First-principles data

Crystal & Symmetry & Case & experiment & Theory & Volume [Å³/atom] \\
\hline
Sr4Au4BiSb3 & P-43m & - & - & GGA-PBEsol & 28.1 \\
GaAl$_2$N$_3$ (gallium aluminum nitride) & P3m1 & +1% biaxial strain parallel to (0001) & - & PET-OMat-S (machine-learned potential) & 11.2 \\
Mg$_4$STe$_3$ & Cm & +1% biaxial strain parallel to (001) & - & r²SCAN & 30.9 \\
La$_2$Zn$_2$AsSbO$_2$ & P4mm & +0.8% biaxial strain parallel to (001) & - & AM05 & 19.7 \\
hawleyite (cadmium monosulfide) & - & -1% biaxial strain parallel to (110) & unstrained CdS (F-43m): volume 24.81 Å³/atom (diffraction) & PET-OMat-S (machine-learned potential) & 25.9 \\
dinickel boride & I4/mcm & uniaxial strain ε = -1.2% along [001] & unstrained Ni2B (I4/mcm): volume 8.82 Å³/atom (diffraction) & HISS & 8.3 \\
YZr$_2$N$_3$ (yttrium zirconium nitride) & I4/mmm & +1% biaxial strain parallel to (001) & - & AM05 & 12.7 \\
Sr-Ag-Al compound SrAg$_2$Al & R3m & - & - & r2SCAN+SOC & 25.4 \\
Mg-Cu-In-Sn compound MgCuInSn & P3m1 & - & - & r²SCAN & 22.0 \\
Sn$_4$PbSe$_5$ (tin lead selenide) & I4/m & pressure: 8 GPa & - & SOGGA & 23.5 \\
Al$_8$C$_2$S$_7$O & Cm & - & - & GGA-PBEsol & 18.3 \\
TiNbWN$_3$ (titanium niobium tungsten nitride) & P$\bar{6}$ & - & - & GGA-PBEsol & 10.0 \\
SnGe (tin germanide) & P$\bar{6}$m2 & - & - & MS1 & 29.2 \\
BSi$_2$As & I$\bar{4}$2d & pressure: 4.5 GPa & - & PET-OMAD-S (machine-learned potential) & 15.5 \\
Mg$_4$PtZnGe$_2$ (magnesium platinum zinc germanide) & P$\bar{6}$m2 & - & - & HSE & 18.5 \\
Sc-Ag-Ga compound Sc$_2$AgGa$_3$ & P3m1 & - & - & MACE-MPA-0 (machine-learned potential) & 18.6 \\
Mg-Ir-Al compound Mg$_2$IrAl$_3$ & P6$_3$/mmc & - & - & r²SCAN & 16.6 \\
Nb-Cr-Mo compound Nb$_2$Cr$_3$Mo & R$\bar{3}$m & +0.5% biaxial strain parallel to (0001) & - & GGA-PBEsol & 14.4 \\
WMoS4 & Amm2 & - & - & HSE06+D3(BJ) & 17.0 \\
magnesium telluride & Fm$\bar{3}$m & +1.5% biaxial strain parallel to (111) & unstrained MgTe (P63mc): volume 32.42 Å³/atom (diffraction) & r²SCAN & 26.8 \\
Cu3Au-type PtCu$_3$ & - & uniaxial strain ε = +1% along [110] & - & MEAM (force field) & 12.8 \\
As$_3$AlN$_4$ & R3m & - & - & r2SCAN+D3(BJ) & 15.4 \\
NaLi$_5$Br$_2$I$_4$ & Cmmm & - & - & GGA-PBEsol & 25.0 \\
Ga$_3$PAs$_2$ & P3m1 & uniaxial strain ε = +1% along [0001] & - & MACE-MPA-0+D3(BJ) (machine-learned potential) & 22.1 \\